| formula | symmetry | case | method | remark | result | experiment |
|---|---|---|---|---|---|---|
| CuInSnTe3Se | P1 | - | DFT (LDA) | - | calculated VBM–CBM gap 0.26 eV | - |
| Sr2Ag2PAs | P-6m2 | at 4 GPa | hybrid DFT (HSE06) | - | lowest Γ-point phonon frequency excluding acoustic modes (imaginary reported as negative) 62.10 cm^-1 | - |
| Li2LaAlO4 | I-42m | - | HSE03 | - | calculated lowest direct bandgap 6.467 eV | - |
| Cd3SSe2 | I-4m2 | - | DFT (r2SCAN) | - | lowest Γ-point phonon frequency excluding acoustic modes (imaginary reported as negative) 40.66 cm^-1; isotropic average of the lattice thermal conductivity tensor at room temperature 7.850 W/(m K); 300 K lattice thermal conductivity (LTC) transverse to the c axis 8.455 W/(m K); isotropic average of the lattice thermal conductivity tensor at room temperature in the absence of isotopic disorder 8.099 W/(m K) | - |
| BaSiClF5 | I4mm | - | AM05 | doubtful | direction-averaged hole mass m_h (harmonic mean) 5.023 m_0 | - |
| LaYC4 | Cmmm | - | DFT-PBEsol | - | calculated VBM–CBM gap 0.00 eV | - |
| BaSnN2 | I-42d | - | PBEsol+D3(BJ) | - | average electron effective mass 0.29 m_0 | - |
| Rb2AcYSe4 | P2/m | - | DFT (r2SCAN) | - | direction-averaged hole mass m_h (harmonic mean) 0.575 m_0 | - |
| MgCd2ZnTe4 | R3m | - | hybrid DFT (HSE06) | - | lowest Γ-point phonon frequency excluding acoustic modes (imaginary reported as negative) 26.08 cm^-1 | - |
| Ba2RhVO6 | Fm-3m | - | PET-MAD-S 1.6 (machine-learned potential) | without LO-TO splitting | highest optical phonon frequency at Γ 701 cm^-1 | - |
| GaY4N5 | Imm2 | - | DFT-PBEsol | - | speed of sound (shear waves, polycrystal) 2.321 km/s; Θ_D (elastic) 307.6 K | - |
| Ba2CuAu | R3m | keeping the Ba2CuZn lattice | DFT-PBEsol | - | density of states N(E) averaged over approximately E_F ± 0.2 eV 0.657 states/eV per atom; mean magnitude of the group velocity on the Fermi surface 3.571 10⁵ m/s; free-carrier plasma energy averaged over all directions 2.721 eV; intraband plasma energy for polarisation parallel to the basal plane 2.828 eV; intraband plasma energy for polarisation parallel to the c axis 2.491 eV; directionally averaged resistivity–mean free path product 30.78 10⁻¹⁶ Ω m² | - |
| Mg2HfZrRh4 | P4/mmm | - | SCAN | - | density of states N(E) averaged over approximately E_F ± 0.2 eV 0.221 states/eV per atom | - |
| Ca3Ga2O6 | I4/mmm | at 6 GPa | GW (G0W0@r2SCAN) | - | calculated VBM–CBM gap 3.81 eV | - |
| YScInN3 | P3m1 | - | SG4 | without LO-TO splitting | highest optical phonon frequency at Γ 586 cm^-1 | - |
| CdZrSeO6 | P312 | - | evGW0@r2SCAN | - | calculated VBM–CBM gap 3.50 eV | - |
| NbSn2PtSe8 | P2/m | keeping the NbSn2PtS8 lattice | DFT (LDA) | - | density of states N(E) averaged over approximately E_F ± 0.4 eV 0.426 states/eV per atom | - |
| Sc3AlN4 | Pm-3m | - | DFT-PBEsol | - | lowest Γ-point phonon frequency excluding acoustic modes (imaginary reported as negative) 54.42 cm^-1 | - |
| Ta2Ti2VN5 | P-6m2 | - | DFT-PBEsol | - | formation energy per atom -1.41 eV/atom | - |
| BNbO4 | F-43m | - | DFT-PBEsol | - | volume per atom 18.3 Å³/atom | BNbO4 (I41/amd): volume = 8.81 Å³/atom (diffraction) |
| Hf2SnSSe5 | P3m1 | +2.4% uniaxial strain along [11-20] | r2SCAN+D3(BJ) | - | lowest Γ-point phonon frequency excluding acoustic modes (imaginary reported as negative) 17.05 cm^-1 | - |
| VSiO2 | R-3m | - | hybrid DFT (HSE06) | - | volume per atom 9.4 Å³/atom | - |
| Rb2HOBr | P21/m | uniaxially strained by -1% along [001] | DFT (r2SCAN) | - | strain energy 0.187 meV/atom; uniaxial normal stress (compression negative) -0.226 GPa | - |
| LaAuZn2Ga | I-4m2 | - | hybrid DFT (HSE06) | - | density of states N(E) averaged over approximately E_F ± 0.2 eV 0.586 states/eV per atom | - |
| BiRhI6 | C2 | uniaxially strained by -2.25% along [100] | r2SCAN+D3(BJ) | without LO-TO splitting | highest optical phonon frequency at Γ 200 cm^-1 | - |
| IrAgZn4Si2 | P-6m2 | keeping the IrRhZn4Si2 lattice | HSEsol | - | calculated VBM–CBM gap 0.00 eV | - |
| GeSi11 | Pmm2 | - | DFT (r2SCAN) | doubtful | average electron effective mass 0.26 m_0 | - |
| Rb2HfF6 (rubidium hexafluorohafnate(IV)) | P-3m1 | - | PET-MAD-S 1.6 (machine-learned potential) | - | formation energy per atom -3.73 eV/atom | - |
| B3 aluminium arsenide | - | (001) plane strained biaxially by -0.75% | DFT-PBEsol | - | lowest Γ-point phonon frequency excluding acoustic modes (imaginary reported as negative) 355.9 cm^-1; isotropic average of the lattice thermal conductivity tensor at room temperature 73.30 W/(m K); 300 K lattice thermal conductivity (LTC) transverse to the c axis 72.66 W/(m K); lattice thermal conductivity in the c direction at room temperature 74.57 W/(m K); isotropic average of the lattice thermal conductivity tensor at room temperature in the absence of isotopic disorder 73.30 W/(m K) | unstrained AlAs (F-43m): thermal conductivity = 84 W/(m K) (bulk, approximate value), thermal conductivity = 91 W/(m K) (300 K, handbook value); unstrained AlAs (zincblende, F-43m): thermal conductivity = 91 W/(m K) (298 K) |
| HfNi6Sn | P-6m2 | - | DFT-PBEsol | - | electrical resistivity at 300 K 26.4 μΩ-cm | - |
| Ba2Mg2P2O | I4/mmm | - | DFT (r2SCAN) | - | direction-averaged hole mass m_h (harmonic mean) 0.703 m_0 | - |
| RbSrH2F | P4/mmm | keeping the RbCaH2F lattice | DFT (LDA) | - | calculated VBM–CBM gap 1.73 eV | - |